Simulation summary

Task: estimate the Boltzmann equation in r2SCAN+rVV10 result for AgCuZrTe3 (No. 12) (temperature: 300).
Answer: average lattice thermal conductivity at 300 K from the Boltzmann transport equation with r2SCAN 1.30 W/(m K), lowest principal lattice thermal conductivity at 300 K from the phonon Boltzmann equation with r2SCAN force constants 0.79 W/(m K), lattice thermal conductivity anisotropy ratio κ_max/κ_min at 300 K (BTE, r2SCAN) 2.15, mean relative spectral width of the phonon modes at 300 K from Boltzmann transport theory at the r²SCAN level 3.90 % and relative coherence contribution to the lattice thermal conductivity at 300 K (BTE, r2SCAN) 9.00 %

Task: estimate the HSE06 result for Mg3Ga2S6 (No. 146).
Answer: calculated bandgap energy 3.2 eV

Q: What does PBEsol give for scheelite strontium tungstate?
A: The incompressibility is 71 GPa.
In the lab, it shows a bulk modulus of 63 GPa (scheelite, powder, ADXRD in diamond-anvil cell).

Q: What does r²SCAN give for MgZn11Ti24O60 (No. 44)?
A: The magnetic moment is 0.0 μB per atom.

Task: estimate the r2SCAN+rVV10 result for LaHg2Bi (No. 123).
Answer: V/N 28 Å^3/atom

Q: What does r²SCAN give for CoRu3(10-10) (No. 194)?
A: The WF is 4.8 eV.

Q: What does r2SCAN+rVV10 give for K2Pb2Ge2O7 (No. 147)?
A: The incompressibility is 47 GPa.

Task: estimate the r2SCAN+rVV10 result for CdSbP (No. 5).
Answer: calculated bandgap energy 0.5 eV

Task: estimate the r²SCAN result for HfGaGe(131) (No. 63) (slab: large).
Answer: E_ads(O) from r2SCAN -1.70 eV

Task: estimate the RPBE result for NbPtGe(210) (No. 62).
Answer: RPBE-calculated carbon adsorption energy ΔE_C* 2.41 eV

Task: estimate the r²SCAN result for Ag3GeO4 (No. 218).
Answer: calculated density 6.98 g/cm³, ΔE vs. competing phases 21 meV atom⁻¹, cohesive energy 3.74 eV atom⁻¹ and density of states at the Fermi level 0.34 per eV per atom

Q: What does r²SCAN give for Cu16Zn7CrSn8Se24S8 (No. 1)?
A: The calculated density is 5.39 g/cm³, the ΔE vs. competing phases is 35 meV atom⁻¹ and the cohesive energy is 3.40 eV atom⁻¹.

Task: estimate the r2SCAN+rVV10 result for Y3N2(01-18) (No. 166).
Answer: surface energy γ 1.3 J m⁻²

Task: estimate the HSE06 result for MgZr(BO3)2 (No. 148).
Answer: calculated smallest direct band-gap energy Eg,dir 6.22 eV, calculated density 3.91 g/cm³ and ΔE vs. competing phases 28 meV atom⁻¹

Q: What does HSE06+D3 give for (NH4)8(TeBr5F)(TeBr6)3 (No. 99)?
A: The calculated band gap in the presence of spin-orbit coupling is 2.24 eV, the calculated density is 3.54 g/cm³ and the ΔE vs. competing phases is 4 meV atom⁻¹.

Q: What does r²SCAN give for Pd2Cu3 (No. 166)?
A: The magnetic moment is 0.0 μB per atom.

Q: What does RPBE give for CeRhIn(10-11) (No. 189) (slab: large)?
A: The RPBE-calculated hydrogen adsorption energy ΔE_H* is -0.36 eV.

Q: What does r²SCAN give for A15 trimolybdenum silicide?
A: The average formation energy E_f for a vacancy set is 2.41 eV.

Q: What does HSE06 give for KPr2AgS4 (No. 63) (remark: 4f levels left out)?
A: The calculated bandgap energy is 2.1 eV.

Q: What does PBEsol give for Ir2Sn3(10-10) (No. 194)?
A: The WF is 4.4 eV.

Q: What does r²SCAN give for Tm5In3(10-12) (No. 193)?
A: The surface energy γ is 1.1 J m⁻².

Task: estimate the r²SCAN result for Hf3CN2 (Immm).
Answer: line resistivity at 8 nm linewidth and 300 K (square cross-section, r2SCAN) 18.1 micro-ohm cm

Q: What does r²SCAN give for GaAlP2 (No. 115)?
A: The calculated density is 3.23 g/cm³, the ΔE vs. competing phases is 4 meV atom⁻¹ and the cohesive energy is 3.93 eV atom⁻¹.

Q: What does r²SCAN give for TiCrC2 (No. 194)?
A: The rigidity modulus is 192 GPa and the Young's modulus is 461 GPa.

Task: estimate the RPBE result for Rh6Sn4B (P63/mmc) (remark: +1.43 eV on another face).
Answer: relative adsorption energy Ead(H) − Ead(CO) at the RPBE level 1.07 eV

Task: estimate the HSE06 result for Cu2CdGeTe2Se2 (No. 5).
Answer: calculated smallest direct band-gap energy Eg,dir 0.74 eV and calculated band gap in the presence of spin-orbit coupling 0.61 eV

Q: What does r2SCAN+rVV10 give for CaHg3 (P63/mmc)?
A: The elongation ratio of the Wulff shape is 1.04, the equilibrium morphology flatness is 1, the fractional area of the dominant set of symmetry-equivalent faces on the Wulff polyhedron is 26 %, the average surface energy of the equilibrium crystal shape is 0.74 J m⁻², the formation energy at a particle size of 5 nm is -0.320 eV atom⁻¹ and the sphericity of the Wulff shape is 0.97.

Task: estimate the DD-RSH-CAM with spin-orbit coupling result for Rb4HgSe3 (Cc).
Answer: offset of the lowest direct gap above the band gap calculated with DD-RSH-CAM 0.00 eV

Task: estimate the r²SCAN result for Sr2Rh3P3(017) (No. 71).
Answer: surface energy γ 0.9 J m⁻²

Task: estimate the the study of a defect (r2SCAN+rVV10, against HSE06's band edges) result for interstitial Ca in beta-SnS (Cmcm).
Answer: E_form (mid-gap Fermi level, growth conditions favoring the defect) 2.48 eV and interstitial formation energy at mid-gap (elemental reference) -1.50 eV

Task: estimate the r²SCAN result for an isolated Cr impurity in FeB-type hafnium monoboride (No. 62).
Answer: Cr solution energy E_sol 1.48 eV, solution energy of Cr at the solubility limit 1.48 eV and relaxation volume of the Cr solute -7.1 Å³

Q: What does HSE06 give for MgCdSn2Sb4 (I-4)?
A: The calculated bandgap energy is 0.7 eV.